Measurements on BP (F-43m) find a thermal conductivity of 500 W/(m K) (cubic, 298 K).
Task: estimate the PET-OMat-S (machine-learned potential) result for zinc-blende boron monophosphide.
Answer: mean κ_lat (T = 300 K) 406.9 W m-1 K-1 and average κ_L at 300 K (isotopically pure) 454.4 W m-1 K-1

Task: estimate the PET-OMat-S (machine-learned potential) result for Mg₄CdZnO₆ in No. 164 ([0001] axis strained uniaxially by -1.6%).
Answer: mean κ_lat (T = 300 K) 7.497 W m-1 K-1, κ_L (⊥ c, 300 K) 8.190 W m-1 K-1, c-axis lattice thermal conductivity at 300 K 6.110 W m-1 K-1 and average κ_L at 300 K (isotopically pure) 7.672 W m-1 K-1

Experiment gives Lu2SiO5 (monoclinic C, C2/c) a thermal conductivity of 5.3 W/(m K) (single crystal). Experiment gives Lu2SiO5 (monoclinic, C2/c) a thermal conductivity of 4.9 W/(m K) (single crystal, 303 K, undoped).
Q: What does PET-MAD-S 1.6 (machine-learned potential) give for lutetium monosilicate (Lu₂SiO₅) in No. 141?
A: The mean κ_lat (T = 300 K) is 4.392 W m-1 K-1, the κ_L (⊥ c, 300 K) is 5.132 W m-1 K-1, the c-axis lattice thermal conductivity at 300 K is 2.913 W m-1 K-1 and the average κ_L at 300 K (isotopically pure) is 4.398 W m-1 K-1.

When In0.5Ga0.5As (alloy, F-43m) is measured, the thermal conductivity is 0.05 W/(cm K), or 5 W/(m K) (polycrystal, lattice part, minimum of the alloy series).
Q: What does PET-MAD-S 1.6 (machine-learned potential) give for ordered In₀.₅Ga₀.₅As in No. 26?
A: The mean κ_lat (T = 300 K) is 17.19 W m-1 K-1 and the average κ_L at 300 K (isotopically pure) is 17.27 W m-1 K-1.

Task: estimate the DFT-r2SCAN result for NaRhTe₂ in No. 164.
Answer: mean κ_lat (T = 300 K) 4.761 W m-1 K-1, κ_L (⊥ c, 300 K) 6.405 W m-1 K-1, c-axis lattice thermal conductivity at 300 K 1.474 W m-1 K-1 and average κ_L at 300 K (isotopically pure) 4.836 W m-1 K-1

When unstrained ZnTe (cubic, F-43m) is measured, the thermal conductivity is 0.18 W/(cm K) (300 K).
Q: What does PET-MAD-S 1.6 (machine-learned potential) give for wurtzite ZnTe in P63mc (-0.75% biaxial strain in the (10-10) plane)?
A: The mean κ_lat (T = 300 K) is 26.60 W m-1 K-1, the κ_L (⊥ c, 300 K) is 26.31 W m-1 K-1, the c-axis lattice thermal conductivity at 300 K is 27.19 W m-1 K-1 and the average κ_L at 300 K (isotopically pure) is 27.89 W m-1 K-1.

Task: estimate the DFT-PBEsol result for zinc-blende lutetium(III) nitride.
Answer: mean κ_lat (T = 300 K) 76.72 W m-1 K-1 and average κ_L at 300 K (isotopically pure) 76.78 W m-1 K-1

Task: estimate the PET-OMAD-S (machine-learned potential) result for Mg3ZnO4 in P-6m2 (+3% uniaxial strain along [11-20]).
Answer: mean κ_lat (T = 300 K) 24.45 W m-1 K-1, κ_L (⊥ c, 300 K) 21.18 W m-1 K-1, c-axis lattice thermal conductivity at 300 K 30.98 W m-1 K-1 and average κ_L at 300 K (isotopically pure) 25.37 W m-1 K-1

Task: estimate the PET-OMat-S+D3(BJ) (machine-learned potential) result for Ga2AlP3 in I-4m2 (at 1.5 GPa).
Answer: mean κ_lat (T = 300 K) 49.75 W m-1 K-1, κ_L (⊥ c, 300 K) 53.68 W m-1 K-1 and average κ_L at 300 K (isotopically pure) 51.13 W m-1 K-1

As measured, SrWO4 (I41/a) has a thermal conductivity of 3 W/(m K) (single crystal, 298 K), a thermal conductivity of 3.133 W/(m K) (in the basal plane, 303.15 K, laser flash diffusivity with DSC specific heat) and a thermal conductivity of 2.948 W/(m K) (scheelite, along c).
Q: What does PET-OMat-S (machine-learned potential) give for scheelite-type strontium tungsten oxide?
A: The mean κ_lat (T = 300 K) is 2.000 W m-1 K-1, the κ_L (⊥ c, 300 K) is 2.095 W m-1 K-1, the c-axis lattice thermal conductivity at 300 K is 1.812 W m-1 K-1 and the average κ_L at 300 K (isotopically pure) is 2.011 W m-1 K-1.

Task: estimate the DFT-r2SCAN result for calcium dioxide (CaO₂) in No. 33.
Answer: mean κ_lat (T = 300 K) 7.938 W m-1 K-1 and average κ_L at 300 K (isotopically pure) 8.003 W m-1 K-1

Task: estimate the PET-OMAD-S (machine-learned potential) result for CaMgC₂N₄ in No. 10.
Answer: mean κ_lat (T = 300 K) 10.21 W m-1 K-1 and average κ_L at 300 K (isotopically pure) 10.32 W m-1 K-1

In the lab, unstrained ZnSnP2 (I-42d) shows a thermal conductivity of 4.2 W/(m K) (polycrystal, 300 K, flash thermal diffusivity).
Q: What does PET-OMat-S+D3(BJ) (machine-learned potential) give for chalcopyrite ZnSnP2 in I-42d (+2.4% biaxial strain in the (100) plane)?
A: The mean κ_lat (T = 300 K) is 35.49 W m-1 K-1, the κ_L (⊥ c, 300 K) is 35.07 W m-1 K-1, the c-axis lattice thermal conductivity at 300 K is 36.34 W m-1 K-1 and the average κ_L at 300 K (isotopically pure) is 40.69 W m-1 K-1.

When GaAs (F-43m) is measured, the thermal conductivity is 46 W/(m K) (high resistivity).
Q: What does PET-OMAD-S (machine-learned potential) give for SC16 gallium monoarsenide?
A: The mean κ_lat (T = 300 K) is 10.45 W m-1 K-1 and the average κ_L at 300 K (isotopically pure) is 10.49 W m-1 K-1.

Q: What does PET-OMat-S (machine-learned potential) give for ordered Ga₀.₂₅Al₀.₇₅N in No. 156 (at 15 GPa)?
A: The mean κ_lat (T = 300 K) is 178.8 W m-1 K-1, the κ_L (⊥ c, 300 K) is 221.1 W m-1 K-1, the c-axis lattice thermal conductivity at 300 K is 94.42 W m-1 K-1 and the average κ_L at 300 K (isotopically pure) is 187.9 W m-1 K-1.

Q: What does DFT-r2SCAN give for InGaZnO4 in R3m (-2% biaxial strain in the (0001) plane)?
A: The mean κ_lat (T = 300 K) is 26.54 W m-1 K-1, the κ_L (⊥ c, 300 K) is 30.20 W m-1 K-1, the c-axis lattice thermal conductivity at 300 K is 19.22 W m-1 K-1 and the average κ_L at 300 K (isotopically pure) is 27.33 W m-1 K-1.